Calculated properties

Within r2SCAN meta-GGA, Zn10PdNi in Imm2, No. 44 (+2.25% strain applied along the [010] axis) is found to have a density of states N(E) averaged over approximately E_F ± 0.4 eV of 0.275 states/eV per atom, a strain energy E_s of 2.973 meV per atom and a uniaxial tensile stress (negative in compression) of 3.262 GPa.

PtMn3 in P-4m2, No. 115 (+0.8% strain applied along the [100] axis) was studied in DFT (PBEsol), where its density of states N(E) averaged over approximately E_F ± 0.4 eV equals 1.082 states/eV per atom, its maximum atom-resolved spin moment equals 2.614 μB, its strain energy E_s equals 0.416 meV per atom and its uniaxial tensile stress (negative in compression) equals 1.367 GPa. Measurements on unstrained PtMn3 (Cu3Au type, Pm-3m) find an ordered moment of 3 μB (for Mn, 77 K, atomically ordered).

Pd4MnTi3 in P4/mmm, No. 123 (under biaxial strain of -0.8% in the (001) plane) was studied in r2SCAN+rVV10, where its density of states N(E) averaged over approximately E_F ± 0.2 eV equals 0.543 states/eV per atom.

Within DFT-LDA, C16H12O2 in P2_1/c, No. 14 (remark: doubtful) is found to have an average electron effective mass of 5.30 m0.

Within r2SCAN meta-GGA, Pt3Pd5Mo4 in C2, No. 5 is found to have a lattice constant a of 9.166 Å, a cell length b of 8.260 Å, a cell length c of 4.812 Å, a theoretical density of 13.87 g/cm3, a mean nearest-neighbor separation of 2.722 Å and a conventional unit cell angle β of 99.52 deg.

Within MACE-MPA-0 (machine-learned potential), CuAg6 in R-3, No. 148 (remark: without LO-TO splitting) is found to have a highest-frequency Γ mode without LO–TO splitting of 149 cm-1.

Within r2SCAN meta-GGA, GaPt2Sc in P4/mmm, No. 123 is found to have a ΔE_f of -1.01 eV/atom.

Within HSE06 hybrid DFT, ordered RbAuSe0.5S2.5 in C2, No. 5 (constrained to the K2Au2SeS5 lattice) is found to have a theoretical minimum direct band gap of 2.908 eV.

LaCaPTe in R3m, No. 160 was studied in SevenNet-0 (machine-learned potential), where its polycrystalline shear modulus in the Voigt-Reuss-Hill approximation equals 25.09 GPa, its VRH-averaged elastic modulus E equals 64.81 GPa, its elastic stiffness c11 equals 84.22 GPa, its elastic stiffness c12 equals 34.16 GPa, its elastic stiffness c13 equals 37.94 GPa and its elastic stiffness c33 equals 78.14 GPa.

PtFe7 in Cmmm, No. 65 (under biaxial strain of +2% in the (010) plane) was studied in WC, where its total magnetic moment per atom equals 2.18 μB/atom.

Sn2Cu4LuLa3 in Amm2, No. 38 was studied in DFT (PBEsol), where its ΔE_f equals -0.42 eV/atom.

Within SevenNet-l3i5 (machine-learned potential), Ni3CrSe2S2 in Cmm2, No. 35 is found to have a volume of 17.8 Å^3/atom.

PdSn in Pnma was studied in LAK, where its theoretical band gap equals 0.00 eV. As measured, it has a band gap of 0 eV (B31, a metal, no gap).

ScAgOSe in P4/nmm was studied in r2SCAN meta-GGA, where its lowest ω_opt(Γ) (< 0 if imaginary) equals 13.68 cm-1.

Within DFT (PBEsol), AlPt4CoRu2 in P4/mmm, No. 123 (remark: not the ground state; without LO-TO splitting) is found to have a highest-frequency Γ mode without LO–TO splitting of 273 cm-1.

Al6Ga2N4Sb3As in Cm, No. 8 (+3% strain applied along the [010] axis) was studied in PET-OMAD-S (machine-learned potential), where its strain energy E_s equals 6.659 meV per atom and its uniaxial tensile stress (negative in compression) equals 3.534 GPa.

Within r2SCAN meta-GGA, Ge5C7 in Cm, No. 8 is found to have a volume of 11.2 Å^3/atom.

Within HSE06 hybrid DFT, In3Sc6Cd2Mg in C2/m, No. 12 is found to have a theoretical band gap of 0.00 eV.

Within HSE06 hybrid DFT, Ge6O in P-31m is found to have a ΔE_f of 0.38 eV/atom.

Al5Ag3IrRu in Cm, No. 8 was studied in r2SCAN meta-GGA, where its ΔE_f equals -0.32 eV/atom.

Within r2SCAN meta-GGA, ordered Hf0.5Ti0.5PdNiAl in Pmn2_1, No. 31 (under biaxial strain of -2% in the (001) plane) is found to have a volume of 14.4 Å^3/atom.

Within LC-ωPBE, KLaSSe in R3m is found to have a theoretical minimum direct band gap of 8.494 eV.

Within r2SCAN+rVV10, Co2CuSn in Fm-3m is found to have a density of states N(E) averaged over approximately E_F ± 0.2 eV of 0.658 states/eV per atom and a Fermi velocity averaged over the Fermi surface of 3.169 10⁵ m/s.

WIn3Sc3O12 in R3, No. 146 was studied in LAK, where its theoretical band gap equals 3.52 eV.

Within DFT (PBEsol), PbZrO3 in R-3c is found to have a volume of 14.0 Å^3/atom. In the lab, PbZrO3 (Pbam) shows a volume of 14.25 Å³/atom (300 K, diffraction).

SO2 in Aea2 was studied in HSE06+D3, where its theoretical minimum direct band gap equals 5.176 eV and its median energy of optical excitations equals 11.68 eV.

Within DFT (PBEsol), orthorhombic-I zirconia (under biaxial strain of +1.6% in the (001) plane) is found to have an average electron effective mass of 1.29 m0.

Zr3AlP in Cmcm was studied in r2SCAN meta-GGA, where its density of states N(E) averaged over approximately E_F ± 0.2 eV equals 0.716 states/eV per atom, its polycrystalline shear modulus in the Voigt-Reuss-Hill approximation equals 50.27 GPa, its VRH-averaged elastic modulus E equals 131.5 GPa, its Poisson's ratio (Hill) equals 0.308, its longitudinal acoustic velocity (polycrystalline average) equals 5.828 km s⁻¹ and its v_t (polycrystal) equals 3.069 km s⁻¹.

Within GW (G0W0 from r2SCAN), ZnNaI3 in C2/m, No. 12 is found to have a strong-absorption onset (α = 10 μm⁻¹) of 4.925 eV, a reflectance at 589 nm of 10.80 %, a refractive index n (λ = 589 nm) of 1.979, an Im(ñ) at 589 nm of 0.000, a refractive index n (λ = 193 nm) of 2.457 and an Im(ñ) at 193 nm of 0.682.

CdPdMnTi in Pmmm, No. 47 (under biaxial strain of -0.75% in the (010) plane) was studied in PBEsol+DMFT, where its largest persistent d-electron local moment in the paramagnet equals 1.959 μB, its max. d-shell μ_inst equals 2.697 μB and its m*/m_band equals 3.215.

Ag3ScAs2O8 in C2/m, No. 12 was studied in MS2, where its theoretical band gap equals 1.06 eV.

Within PET-OMat-S+D3(BJ) (machine-learned potential), BiGaPt2Hf2 in P-4m2, No. 115 is found to have a ΔE_f of -0.76 eV/atom.